DFT results

In experiments on SbNa3 (P63/mmc), the volume is 29.48 Å³/atom (diffraction).
Task: estimate the SCAN result for cubic SbNa3 [Fm-3m].
Answer: atomic volume 25.8 Å^3/atom

Q: What does PET-OMat-S (machine-learned potential) give for ordered Sc0.625In0.375N [No. 25]?
A: The atomic volume is 12.1 Å^3/atom.

Q: What does PET-OMAD-S (machine-learned potential) give for ordered Ge0.5Si0.5SSe [No. 5] (C2 configuration, 67% heteroatomic pairs)?
A: The atomic volume is 24.4 Å^3/atom.

As measured, BiScO3 (C2) has a volume of 13.73 Å³/atom (diffraction).
Q: What does DFT-PBE give for bismuth scandium oxide [No. 156]?
A: The atomic volume is 13.8 Å^3/atom.

Q: What does MACE-MPA-0 (machine-learned potential) give for CGe2 [No. 156]?
A: The atomic volume is 15.2 Å^3/atom.

Task: estimate the DFT (LDA) result for GeS4Sb4 [No. 164].
Answer: atomic volume 23.3 Å^3/atom

Q: What does rev-vdW-DF2 give for CuAu-ordered GaP0.5As0.5 [No. 115]?
A: The atomic volume is 22.2 Å^3/atom.

Q: What does DFT-PBE give for the cobalt zirconium tungsten oxide Co2ZrWO8 [No. 38] (remark: not the ground state)?
A: The atomic volume is 14.1 Å^3/atom.

Task: estimate the CHGNet 0.3.0 (machine-learned potential) result for SnSiO4 [Cmmm] (+2% biaxial strain in the (001) plane).
Answer: atomic volume 10.4 Å^3/atom

Q: What does DFT (r2SCAN) give for the scandium indium oxide ScInO3 [No. 155]?
A: The atomic volume is 12.3 Å^3/atom.

Q: What does rVV10 give for the lead nickel telluride Pb2Ni2Te5 [No. 164]?
A: The atomic volume is 27.3 Å^3/atom.

Task: estimate the DFT-PBE result for ordered InP0.6As0.4 [No. 119].
Answer: atomic volume 28.1 Å^3/atom